First-principles data

Crystal & Space group & Case & experiment & Theory & Remark & Atomic volume [Å³ per atom] \\
\hline
AuZnNi$_8$Lu$_2$ & P$\bar{4}$m2 & - & - & PET-OMat-S (machine-learned potential) & - & 13.5 \\
Al$_3$Ga$_3$N$_5$P & Pmm2 & uniaxial strain ε = -1% along [010] & - & PBEsol & - & 12.1 \\
Ba2LuWO6 & Fm-3m & - & - & PET-OMAD-S (machine-learned potential) & - & 14.4 \\
AlOsO$_4$ & P2$_1$/c & - & - & PBEsol & doubtful & 9.9 \\
Zn3Hg2S4Te & Imm2 & +0.8% biaxial strain in the (001) plane & - & Stillinger-Weber (force field) & - & 23.5 \\
TbNaCs$_2$Cl$_6$ & Fm$\bar{3}$m & - & - & PBEsol+U+D3(BJ) & - & 29.0 \\
carbon dioxide & P4$_2$/mnm & - & CO2 (Pa-3): volume = 14.82 Å³/atom (150 K, diffraction) & vdW-DF-cx & - & 15.9 \\
HgAgNi$_8$La$_4$Sb$_6$ & I$\bar{4}$2m & - & - & SevenNet-0 (machine-learned potential) & - & 20.3 \\